When Zr3TiSe4 [Fdd2] is calculated with PET-MAD-S 1.6 (machine-learned potential) (remark: doubtful: the cells may differ in a second way, such as a distortion that only some of them made, so their differences needn't come from the stated change), the ΔH_mix relative to TiSe (Pnma) and ZrSe (Pnma) is 33.13 meV/atom.

When neutral V(O) (next to 1 Zn) in CdZn3SnO6 [R3m] (pure-element reservoirs, 33-atom supercell) is calculated with r2SCAN+D3(BJ), the formation enthalpy is 3.18 eV.

We ran MACE-MPA-0 (machine-learned potential) on NiCuAl [I4mm] and found that its elastic tensor component C44 is 101.8 GPa and its VRH Poisson's ratio is 0.381.

When the (11-20) surface of PtAu3 [R-3m] (5.7 Å film) is calculated with EAM (force field), the surface energy is 0.73 J m-2.

When a neutral Ag vacancy in IrAg2Zn5 [C2/m] (32-atom cell) is calculated with r2SCAN meta-GGA, the D(E) averaged from about 0.4 eV below to about 0.4 eV above EF is 0.290 states/eV per atom.

We ran r2SCAN meta-GGA on the (100) face of AgPbSeF [P4/nmm] (slab thickness = 8.2 Å) and found that its electron affinity is 3.29 eV.

When BaSrMn2F12 [R-3m] is calculated with HSE06 hybrid DFT, the maximum local spin moment is 2.670 μB.

We ran SCAN+rVV10 on Ti5Si [Cmmm] and found that its D(E) averaged from about 0.4 eV below to about 0.4 eV above EF is 1.178 states/eV per atom.

We ran r2SCAN meta-GGA on Ca2Fe2P2CN [Imma] and found that its V/N is 14.0 A^3/atom.

When Sr2ScRuO6 (C2/m) is measured, b = 5.627 Å (powder, combined neutron and synchrotron X-ray Rietveld refinement, on the paper's own axes). When Sr2ScRuO6 [C2/m] is calculated with r2SCAN meta-GGA (remark: not the ground state), the length of lattice vector a is 9.745 angstrom, the unit-cell edge length b is 5.626 angstrom and the cell length c is 5.672 angstrom.

When Y5S6 [C2/m] is calculated with MS1 (remark: doubtful: it includes the strain energy of another functional's geometry), the formation energy from the elements is -2.22 eV per atom.

When neutral V(Pt) (4-fold site) in Y2Pt3AgGe4 [P-4m2] (30-site supercell) is calculated with r2SCAN meta-GGA, the D(E) averaged from about 0.4 eV below to about 0.4 eV above EF is 0.376 states/eV per atom.

We ran DFT-LDA on a (11-20) film of PdTe (about 10 Å thick) and found that its work function Φ is 4.91 eV.

When the (11-20) face of Ba3Sr [P-6m2] (slab thickness = 4.3 Å) is calculated with r2SCAN meta-GGA, the work function Φ is 2.31 eV.

When a neutral Cd-on-S antisite (site 1 of 4) in Cd4SnS4Se [R3m] (30-atom cell) is calculated with HSE06 hybrid DFT, the D(E) averaged from about 0.4 eV below to about 0.4 eV above EF is 0.189 states/eV per atom.

When Fe substituting for Ru in Y2RuCo [P4/mmm] (1 in 8) is calculated with r2SCAN meta-GGA (remark: doubtful: the run may have ended in a false, metastable or unconverged electronic or spin state), the length of lattice vector a is 4.803 angstrom, the cell length c is 3.396 angstrom, the average distance from the impurity site to the 8 nearest atoms is 2.974 angstrom and the change in cell volume per atom is 2.871 %.